DFT results

Ga3Ca3N5 (P-1, triclinic) / HSE / calculated Eg (direct): 2.91 eV / calculated Eg^SOC: 2.91 eV
InHg2CuSe4 (I-4, tetragonal) / r²SCAN+rVV10 / crystallographic density Dx: 7.01 g/cc / cohesive energy of the solid: 2.76 eV per atom / density of states at the Fermi level: 0.006 per eV per atom
OsCa4N4 (P-1, triclinic) / r²SCAN / formation energy per atom: -0.78 eV per atom
CaGa2As2O7 (R32) / HSE / calculated Eg (direct): 5.44 eV / calculated Eg^SOC: 5.28 eV
CoNb4Si (P4/mcc, tetragonal) / GGA-PBEsol / magnetization M: 0.00 Bohr magnetons per atom
VTa2O6 (P42/mnm, tetragonal) / r²SCAN+U+rVV10 / elongation ratio of the Wulff shape: 1.22 / flatness of the Wulff polyhedron: 1 / relative area of the most exposed facet family in the Wulff construction: 42 % / area-weighted mean surface energy from the Wulff construction: 1.59 J m⁻² / nanoparticle formation energy (size 5 nm): -2.868 eV per atom / equilibrium crystal shape (ECS) sphericity Ψ: 0.93
Ti2Ga2La8O19 (P-1, triclinic) / r²SCAN / bulk modulus K: 112 GPa
Ti5Rh6Al (Immm) / r²SCAN (remark: the magnetic order is undecided) / magnetization M: 0.00 Bohr magnetons per atom
chrysoberyl-type beryllium chromite / r²SCAN+rVV10 / bulk modulus K: 228 GPa
huebnerite manganese tungstate / r²SCAN+U / atomic volume: 11.6 A^3/atom; vs observed: volume 11.58 Å³/atom (diffraction)
Ti2HfN4 (Cmcm, orthorhombic), C_i / r²SCAN / single-atom carbon binding energy in the host: -0.97 eV / relaxation volume Ω_rel of an interstitial carbon atom: 9.1 Å³ / difference in total cell magnetic moment (with minus without one interstitial C atom): 0.00 μ_B
InDy2Te (P63/mmc, hexagonal) / HSE (remark: 4f levels left out) / calculated band gap: 0.00 eV